DFT results

| crystal | symmetry | case | functional | remark | result | experimental value |
|---|---|---|---|---|---|---|
| Pt$_6$KB$_4$ | No. 164 | - | r²SCAN | - | magnetization M 0.00 μB per atom | - |
| CaNa$_2$SiS$_4$ | No. 7 | - | r2SCAN+rVV10 | - | shear modulus μ 19.5 GPa; Young modulus 50 GPa | - |
| NaI | P63/mmc | - | r2SCAN+rVV10 | - | E$_{form}$ -1.46 eV/atom | NaI (Fm-3m): formation enthalpy = -288 kJ/mol (298 K) |
| ScBiBa$_2$O$_6$ | No. 225 | - | r²SCAN | - | cell volume per atom 14.7 Å³ per atom | - |
| Cu$_3$TaTe$_4$ (copper tantalum telluride) | No. 215 | gap: HSE06, wavelength: 1550, thickness: 500 | r2SCAN+rVV10 with independent particles and HSE06's gap, where absorption reaches 1 per μm | by direct transitions alone, 0.55 eV above the indirect gap | photon energy at which the absorption coefficient reaches 1 μm⁻¹ 2.28 eV | - |
| Fe$_3$TlTe$_3$ | No. 11 | - | r²SCAN | - | magnetization M 0.00 μB per atom | - |
| ThNCl (thorium nitride chloride) | No. 129 | - | r2SCAN+D4 | - | frequency of the lowest-lying optic mode at the zone centre 97 cm-1; highest Γ-point phonon frequency including LO–TO splitting 636 cm-1; smallest eigenvalue of the total (electronic + ionic) static dielectric tensor 11.88 | - |
| RbHgCO$_3$F | No. 187 | - | DD-r2SCANH with spin-orbit coupling | - | minimum direct energy gap less the fundamental gap with the dielectric-dependent hybrid DD-r²SCANH 0.29 eV | - |
| ordered MnGa$_{0.5}$Al$_{0.5}$ | No. 139 | - | r²SCAN | - | density ρ 6.13 g cm⁻³; decomposition energy ΔE$_d$ (compound minus competing phases) -1 meV atom⁻¹; cohesive energy (E$_{coh}$) 3.50 eV/atom; DOS at E$_F$ 0.34 per eV per atom | - |
| trigonal rubidium hexafluorogermanate | - | - | HSE06 | - | static ε$_r$ 7.4 | - |
| Cs$_2$HfCl$_6$ (cesium hafnium chloride) | No. 164 | - | DD-r2SCANH with spin-orbit coupling | - | calculated bandgap 7.45 eV | Cs2HfCl6 (Fm-3m): optical gap = 5.6 eV (powder, photoluminescence excitation maximum of the intrinsic 375 nm emission) |
| Sm2ONBr | P3m1 | - | r²SCAN | 4f moments left out | magnetization M 0.00 μB per atom | - |